At the DFT-PBEsol level, Cd2 F6 Hg1 in #71 shows a calculated Eg of 1.93 eV. At the GLLB-SC level, ordered Ga0.5Al0.5N in #8 (under biaxial strain of -3.6% in the (100) plane, other dimensions fixed) shows a conduction-band effective mass of 0.28 m0. According to DFT-PBEsol, Ni1 Ru1 Si4 in #123 has a mean atomic volume of 13.9 A^3/atom. According to DFT (LDA), B1 Ga1 In4 P6 in #8 has a calculated minimum direct band gap of 0.420 eV. According to DFT (LDA), zinc-blende GaN in F-43m has a mean atomic volume of 11.1 A^3/atom. In the lab, GaN (P63mc) shows a volume of 11.52 Å³/atom (diffraction). According to SevenNet-0+D3(BJ) (machine-learned potential), manganese chloride (MnCl2) in #137 (remark: not the ground state; doubtful: it relaxed to a cell whose proportions differ from the given one's by over 8%) has a mean atomic volume of 25.9 A^3/atom. At the HSE06+D3(BJ) level, ordered In0.4Ga0.2Al0.4P in #160 (+1% biaxial strain parallel to (10-10)) shows a calculated Eg of 1.84 eV. At the RPBE level, rock-salt PbTe in Fm-3m shows a GH of 22.26 GPa, a polycrystalline Young's modulus (Hill) of 54.88 GPa, a c11 of 91.31 GPa, a c12 of 5.67 GPa, a c44 of 13.90 GPa and a VRH Poisson's ratio of 0.233. As measured, PbTe (Fm-3m) has a shear modulus of 23.1 GPa, a Young's modulus of 54.1 GPa (rock salt, ultrasonic sound velocity), a C11 of 107.95 GPa (altaite, 298 K), a C12 of 7.7 GPa (single crystal, 298 K, adiabatic), a C44 of 13 GPa (302 K, ultrasonic pulse-echo) and a Poisson's ratio of 0.28 (rock salt, ultrasonic sound velocity). According to DFT-PBE, La2Mn2I in P-6m2 has a density of states within about 0.2 eV of the Fermi energy of 1.086 states/eV per atom. According to DFT-r2SCAN, Ca1 K1 Nb1 O6 W1 in #216 (P = 5 GPa) has a cell parameter a of 7.876 Å, a crystallographic density Dx of 6.145 g cm⁻³, an avg. NN distance rNN of 2.119 Å, a shortest W nearest-neighbour distance of 1.948 Å, a largest W–ligand distance in the first coordination shell of 1.948 Å and a volume change of -2.284 %. According to SevenNet-0 (machine-learned potential), SrCaNi4As4 in C2/m (+3% uniaxial strain along [100]) has a mean atomic volume of 17.4 A^3/atom. According to DFT-PBEsol, SiGe7 in P-43m has a formation energy per atom of 0.01 eV per atom. At the DFT-PBEsol level, ordered MgS0.5Se0.5 in #123 (+1.5% strain applied along the [110] axis) shows a cell parameter a of 3.785 Å, a lattice parameter c of 5.299 Å, a crystallographic density Dx of 3.494 g cm⁻³, an avg. NN distance rNN of 2.649 Å, a shortest Se nearest-neighbour distance of 2.649 Å and a largest Se–ligand distance in the first coordination shell of 2.700 Å. At the PET-OMat-S (machine-learned potential) level, Bi2 Ga1 Hg1 Zn1 in #10 shows a formation energy per atom of 0.18 eV per atom. According to vdW-DF-C09, ordered Ta0.5Nb0.5WS4 in #187 (constrained to the TaNbW2Se8 lattice) (remark: doubtful) has a density of states within about 0.4 eV of the Fermi energy of 0.357 states/eV per atom. According to RPBE, Cd7S2Se5 in Immm (Immm order with 29% unlike pairs) has a calculated Eg of 0.00 eV.